| formula | space group | system | observed | method | remark | result |
|---|---|---|---|---|---|---|
| PrOs4Si2 | P42/mnm | - | - | DFT (PBE) | - | shear modulus 97.7 GPa; Young's modulus 257 GPa |
| Fe₂MnCoO₆ | R3 | - | - | r2SCAN meta-GGA | the magnetic order is undecided | magnetic moment 0.00 μB per atom |
| TiCrNaO₄ | P2/m | - | - | r2SCAN meta-GGA | - | density 3.74 g/cm³; cohesive energy 5.65 eV/atom |
| Pt₄YSi₂ | P4₂/mnm | - | - | DFT (PBE) | - | formation energy -0.95 eV per atom |
| SbTeI | C2/m | - | volume 34.63 Å³/atom (diffraction) | r²SCAN+D4 | - | volume 36.3 Å³ per atom |
| BaMg5Sb4 | Pmmn | - | - | HSE06 hybrid DFT | - | calculated least direct gap 1.10 eV |
| RhCr | P6₃/mmc | kelvin: 600 | - | PBEsol+DMFT at 600 K, paramagnetic | - | paramagnet's gap by DMFT 0.0 eV |
| TaFeNi₂O₆ | R3 | transition: Néel | - | r²SCAN+rVV10 fit to orders | - | Curie-Weiss temperature by the fit to orders -179 K |
| PbNi₄Sc | F4̄3m | double counting: fixed, kelvin: 600 | - | PBEsol+DMFT at 600 K with a fixed double counting | - | magnetic ions' share of the states at the poorer edge of the gap by DMFT, taken as 0 if there is no gap or a wide band sets it 0.0 % |
| Pd₂TeCl₂ | Imm2 | - | - | optB86b-vdW | - | volume 22.5 Å³ per atom |
| NH4HPBr3 | P-1 | - | - | r²SCAN+D4 | - | calculated least direct gap 3.53 eV |
| B2 GaRh | Pm3̄m | - | - | r2SCAN meta-GGA | - | energy to give off solid Ga 1.45 eV per atom |
| BaSbCl | Pnma | - | - | r²SCAN+D3 | - | density 5.15 g/cm³; energy above competing phases -10 meV/atom; states at Fermi level 0.00 per eV per atom |
| Co8Te | I4/mmm | - | - | r2SCAN meta-GGA | - | density 9.32 g/cm³; energy above competing phases 213 meV/atom; cohesive energy 4.27 eV/atom; states at Fermi level 0.82 per eV per atom |
| GaPtTi | P6₃/mmc | - | - | r2SCAN meta-GGA | - | volume 15.5 Å³ per atom |
| Al₂OsWSi₂ | P4/mmm | - | - | r2SCAN meta-GGA | - | calculated band gap 0.00 eV |